Computed values

In the lab, NbAs (tetragonal, I41md) shows a bulk modulus of 180 GPa (high-pressure XRD). GGA-PBEsol gives NbAs [I4₁md] (keeping the NbP lattice) a bulk modulus of 270 GPa. GGA-PBE gives Zr₂Ta₃N₅ [R3̄m] a mass per unit volume of 11.72 g/cm^3, a mean nearest-neighbour distance of 2.222 Å, a lattice parameter a of 3.168 Å, a unit cell dimension c of 38.91 Å and a Ta-site bond length averaged over the 6 nearest neighbours of 2.211 Å. PET-OMat-S (machine-learned potential) predicts that AuCuAs [P4/nmm] has a formation energy per atom of 0.2 eV per atom. PET-OMAD-S (machine-learned potential) predicts that InAlSb₂ [P4̄m2] (uniaxial strain ∥ [001]: +1.5%) has a volume per atom of 32 A^3/atom. CHGNet 0.3.0 (machine-learned potential) predicts that Zn₂SeS [P4̄m2] ((001) in-plane biaxial strain of +2%) has a volume per atom of 22 A^3/atom. LDA+SOC gives Al₃GaP₂As₂ [Pm] ((001) in-plane biaxial strain of -1%) a calculated E_gap of 1.2 eV. As measured, Fe (Im-3m) has a Debye temperature of 460 K (298 K, calorimetric, from heat capacity). DFT-LDA predicts that alpha-Fe has a Debye temperature derived from elastic moduli of 553.3 K. GGA-PBE predicts that AlIn₇N₈ [Pm] ((001) in-plane biaxial strain of -0.5%) has a volume per atom of 15 A^3/atom. r²SCAN predicts that wurtzite HgTe [P63mc] (+2.4% biaxial strain in the (11-20) plane) has a ΔE vs. the undeformed cell of 6.986 meV atom⁻¹ and a mean biaxial stress (tension positive) of 1.454 GPa. r²SCAN predicts that NbMoN2 [Imm2] (+3% biaxial strain in the (001) plane, other dimensions held) (remark: doubtful) has a ΔE vs. the undeformed cell of 47.67 meV atom⁻¹. GGA-PBE predicts that NaTlZn2Cl6 [Pmm2] (at 5 GPa) has a calculated lowest direct bandgap of 2.900 eV. MACE-MPA-0 (machine-learned potential) gives MgIn2HfO6 [P-6m2] (remark: without LO-TO splitting) a highest Γ-point phonon frequency of 615 cm-1. HSE predicts that GeSi2 [P3m1] (-0.8% biaxial strain in the (11-20) plane) has a calculated lowest direct bandgap of 1.882 eV. When unstrained SnO (P4/nmm) is measured, the volume is 17.46 Å³/atom (diffraction). DFT-LDA gives alpha-SnO ((001) in-plane biaxial strain of -1%) a volume per atom of 16 A^3/atom. GGA-PBE predicts that NbAu₃Se₃S [R3m] (remark: without LO-TO splitting) has a highest Γ-point phonon frequency of 359 cm-1. HSEsol predicts that WHfO₅ [Pm] has a calculated E_gap of 1.6 eV.